compound; symmetry; system; method; remark; result; observed
diopside (calcium magnesium disilicate); -; -; r2SCAN meta-GGA; -; formation enthalpy -3.19 eV/atom; formation enthalpy -3201 kJ/mol (298.15 K, critical compilation of experimental data)
Ag7AsS6; P2_13; -; HSE06 hybrid DFT; -; cell parameter a 10.599 angstrom; a = 10.475 Å (diffraction)
potassium metaborate (KBO2); R-3c; -; revPBE+D3; -; calculated direct band gap 4.55 eV; -
Mg3Al2Si3O12; Ia-3d; -; vdW-DF-cx; -; formation enthalpy -2.98 eV/atom; formation enthalpy -6292 kJ/mol (pyrope, 298 K)
Hf5Sn3; P63/mcm; -; OFR2; -; average volume per atom 21.4 Å3/atom; volume 22.19 Å³/atom (diffraction)
Tl2O; R-3m; -; B3LYP; it relaxed far from the starting structure; formation enthalpy -0.64 eV/atom; formation enthalpy -178.7 kJ/mol (298 K)
EuCdGeSe4; Ama2; -; vdW-DF2; -; formation enthalpy -0.87 eV/atom; -
rock-salt silver monochloride; Fm-3m; on the r2SCAN structure; r²SCAN with independent particles and HSE06's gap, where absorption reaches 1 per μm; by direct transitions alone, 2.12 eV above the indirect gap; calculated opt. band gap 4.53 eV; band gap 3.0 eV
Ca(OH)2; P-3m1; -; vdW-DF3-opt2; -; bulk modulus B0 40 GPa; bulk modulus 32.4 GPa (trigonal portlandite (brucite group), single crystal, Brillouin spectroscopy)
rock-salt europium monotelluride; -; -; r2SCAN meta-GGA; -; "elastic stiffness constant C33 93.7 GPa; elastic stiffness constant C44 17.2 GPa; elastic stiffness constant C66 17.2 GPa"; C44 16.3 GPa (77.6 K)
inverse spinel cobalt ferrite; Imma; -; HSE06+D3; D3 may have made this false; "site-resolved spin magnetic moment of Co 2.57 Bohr magnetons; site-resolved spin magnetic moment of Fe 3.99 Bohr magnetons"; -
metallic lithium (Li); Im-3m; -; optB86b-vdW; -; average volume per atom 20.4 Å3/atom; volume 21.61 Å³/atom (293 K, diffraction)
YB6; Pm-3m; -; r²SCAN+rVV10; -; formation enthalpy -0.47 eV/atom; -
B2 ScIr; Pm-3m; -; vdW-DF2; -; formation enthalpy -1.18 eV/atom; formation enthalpy -179.4 kJ/mol (powder, direct synthesis calorimetry)
beta-ruthenium tetraphosphide; -; -; OFR2; -; formation enthalpy -0.49 eV/atom; -
Cr5B3; I4/mcm; -; HSEsol; -; net magnetization 0.36 μB/atom; -
mercury thioindate (HgIn2S4); Fd-3m; -; DFT (PBEsol); -; formation enthalpy -0.51 eV/atom; -
orthorhombic strontium dihydride; -; -; r²SCAN+rVV10; -; average volume per atom 14.6 Å3/atom; volume 14.93 Å³/atom (293 K, diffraction)
B1 rubidium chloride; -; -; AM05; -; bulk modulus B0 14 GPa; bulk modulus 16.21 GPa (NaCl structure, 298 K, from single-crystal elastic constants)
strontium dinitrate (Sr(NO3)2); Pa-3; -; r²SCANh; -; static εr 5.6; static permittivity 5.33 (cubic, at 167 kHz)
K2CuIn3Se6; C2/c; -; PBE+D3; -; formation enthalpy -0.73 eV/atom; -
tetragonal thallium monoselenide; -; -; revTPSS; -; average volume per atom 28.1 Å3/atom; volume 28.02 Å³/atom (diffraction)
rock-salt caesium fluoride; -; -; r²SCAN+rVV10; -; cell parameter a 5.949 angstrom; a = 6.02 Å (293 K)
B1 lanthanum monosulphide; -; -; PBE+D3; -; νTO(Γ) 267 cm-1; -